1. Fe₂TeSe₃ (space group Pm): r²SCAN bulk modulus B0 115 GPa
2. YNb4N5 (space group R-3m): r²SCAN bulk modulus B0 296 GPa
3. C14 TaMn₂, spin-unpolarized: r²SCAN bulk modulus B0 280 GPa
4. MoP2 (space group Cmc21): r²SCAN bulk modulus B0 182 GPa; vs experiment: bulk modulus 238 GPa (equation-of-state fit to compression data)
5. Ba5Nb2O9(O2) (space group C2): r²SCAN bulk modulus B0 74 GPa
6. pyrite-type NiSe2 (space group Pa-3): GGA-PBE bulk modulus B0 88 GPa
7. Ni2GaSi3 (space group P-4m2): r²SCAN bulk modulus B0 163 GPa
8. RhPtSi (space group Pnma), no spin: r²SCAN bulk modulus B0 233 GPa
9. SrAgGe (space group P-6m2): r²SCAN bulk modulus B0 46 GPa
10. WON (space group P2₁/c): r²SCAN bulk modulus B0 318 GPa
11. CaAu2Ga2 (space group P4/nmm): r²SCAN bulk modulus B0 86 GPa
12. YOsIrB₂ (space group Fdd2): r²SCAN bulk modulus B0 209 GPa